First-principles data

r2SCAN+SOC run on matlockite-type PbFBr finished: theoretical band gap = 2.7 eV
hybrid DFT (HSE06) run on orthorhombic ZnCd₂O₃ (zinc cadmium oxide) in Cmc2₁, no. 36 finished: ΔHf = -1.2 eV per atom
DFT-PBEsol run on trigonal Al₂In₄AsSb₅ in P3m1, no. 156 finished: theoretical band gap = 0.0 eV
TM run on Rb2PdF2I2 in Pmm2 finished: mean atomic volume = 30 Å3/atom
DFT-PBEsol run on rhombohedral double perovskite TaBiBa₂O₆, (10-10) plane strained biaxially by +1% (remark: doubtful: the cells may differ in a second way, such as a distortion that only some of them made, so their differences needn't come from the stated change) finished: theoretical band gap = 2.3 eV [expt.: TaBiBa2O6 (R-3): band gap = 3.2 eV (film, 40 nm, optical absorption)]
rev-vdW-DF2 run on orthorhombic CoB (cobalt boride) in Pnma, no. 62, (001) plane strained biaxially by -0.8% finished: mean atomic volume = 8 Å3/atom [expt.: unstrained CoB (Pnma): volume = 7.86 Å³/atom (diffraction)]
DFT-PBEsol run on tetragonal Ta-Zr-W compound Ta₃ZrW₂ in P4/mmm, no. 123, +3% [001] uniaxial strain, lateral dimensions fixed (remark: without LO-TO splitting) finished: top zone-centre optical mode = 179 cm-1
PET-OMat-S (machine-learned potential) run on hexagonal Hf-Ti-Ag-Al compound HfTiAg₄Al₂ in P-6m2, no. 187 finished: mean atomic volume = 18 Å3/atom
DFT-PBEsol run on triclinic Pd₂RbCs₃TeSe₃ in P1, no. 1 finished: bulk elastic modulus = 27 GPa
MACE-MPA-0 (machine-learned potential) run on Ir2RhAl3 in Cmmm, +2% biaxial strain in the (001) plane finished: lowest q = 0 optical phonon frequency ν_opt (minus sign if imaginary) = 93.48 cm-1
DFT (r2SCAN) run on Ta2O5 in C2/m, -2% biaxial strain in the (100) plane finished: lowest q = 0 optical phonon frequency ν_opt (minus sign if imaginary) = 62.69 cm-1, one-third of the trace of the high-frequency dielectric tensor = 3.591, directionally averaged long-wavelength refractive index = 1.895 [expt.: unstrained Ta2O5 (phase not stated): electronic permittivity = 4.84 (from refractive index squared), refractive index = 2.24 (single crystal, at 514.5 nm)]
CAM-B3LYP run on monoclinic BaBeSnO₄ (barium beryllium tin oxide) in Cm, no. 8 finished: theoretical band gap = 7.5 eV